Computed values

Within rVV10, a nanosheet of PdSnSe₄ (C2/m) (2 layers) is found to have a computed minimum vertical band gap of 0.768 eV.

CuCd₂InSe₄ (Cm) was studied in HISS, where its computed minimum vertical band gap equals 1.076 eV. When CuCd2InSe4 (alloy, F-43m) is measured, the band gap is 1.05 eV.

the ordered Cd₀.₇₅Zn₀.₂₅S₀.₇₅Te₀.₂₅ (112̄0) surface (P3m1) (8.3 Å film) was studied in HSE06, where its computed minimum vertical band gap equals 2.385 eV.

InGa₅Se₅S (Cm) was studied in HISS, where its computed minimum vertical band gap equals 2.230 eV and its orientationally averaged effective hole mass (harmonic average) equals 0.384 m_0.

A nanosheet of Mg₂Al₂S₂Se₃ (P3̄m1) (1 layer) was studied in HISS, where its computed minimum vertical band gap equals 3.048 eV.

the Ti₂Se₃ (101̄1) surface (R3̄c) (7.8 Å film) was studied in PBEsol, where its computed minimum vertical band gap equals 0.246 eV.

HgZn2SSe2 (I-4m2) was studied in AM05, where its computed minimum vertical band gap equals 0.563 eV.

N₂SI₂ (P2₁/c) was studied in MS1, where its computed minimum vertical band gap equals 1.992 eV.

Within HSE06@PBE, a sheet of W2S3Se (P21/m) (1 layer) is found to have a computed minimum vertical band gap of 2.272 eV.

Within HISS+SOC, the Ba₂CaWO₆ (110) surface (Fm3̄m) (8.9 Å film) is found to have a computed minimum vertical band gap of 4.369 eV. As measured, bulk Ba2CaWO6 (I4/m) has a band gap of 3.6 eV (powder, diffuse reflectance).

Within PBEsol+U, the NbVO₅ (010) surface (P2₁/m) (3.7 Å film) is found to have a computed minimum vertical band gap of 2.519 eV.

Within HISS, the (110) surface of antifluorite Mg2Ge (Fm-3m) (6.7 Å film) is found to have a computed minimum vertical band gap of 0.331 eV. When bulk Mg2Ge (antifluorite, Fm-3m) is measured, the smallest direct gap is 1.64 eV (E0 transition at k = 0, tentative assignment, electroreflectance).

the BaSnS₃ (001) surface (Pnma) (21.8 Å film) was studied in PBEsol, where its computed minimum vertical band gap equals 0.824 eV.

Within HSE06, the ordered In₀.₇₅Ga₀.₂₅As (112̄0) surface (P3m1) (8.4 Å film) is found to have a computed minimum vertical band gap of 1.782 eV. Experiment gives bulk In0.75Ga0.25As (alloy, F-43m) a band gap of 0.57 eV (13 K, photoluminescence).

Within HSEsol, a thin film exposing the (010) face of ordered Ga₀.₅Al₀.₅N (about 8 Å thick, with In for the outermost Ga) is found to have a computed minimum vertical band gap of 2.888 eV.

Within r2SCAN, the FrSeO₂F (010) surface (P2₁/m) (9.9 Å film) is found to have a computed minimum vertical band gap of 3.815 eV.

Within WC, Na3H2I (Immm) is found to have a computed minimum vertical band gap of 3.835 eV.

Within r2SCAN, the (100) surface of InAl2As3 (Pmn21) (4.1 Å film) is found to have a computed minimum vertical band gap of 2.239 eV.

Within HSE06, MgBiS2Br (C2/m) is found to have a computed minimum vertical band gap of 3.133 eV.

Within r2SCAN+rVV10, the (010) surface of Cd3ZnSe3Te (Cm) (4.3 Å film) is found to have a computed minimum vertical band gap of 2.635 eV.

Within HISS, a nanosheet of In₆TeS₂Se₃ (Cm) (2 layers) is found to have a computed minimum vertical band gap of 2.208 eV.

Within HSE06+D3, a nanosheet of ordered In₀.₅Ga₀.₅Te (P3m1) (2 layers) is found to have a computed minimum vertical band gap of 1.635 eV.

Within r2SCAN+SOC, ordered In₀.₅Ga₀.₂₅Al₀.₂₅Te (I4̄2m) (remark: doubtful: the gap is so narrow that the bands may be crossed or inverted) is found to have a computed minimum vertical band gap of 0.151 eV.

ordered CdSe₀.₅Te₀.₅ (Cm) was studied in r2SCAN, where its computed minimum vertical band gap equals 0.936 eV.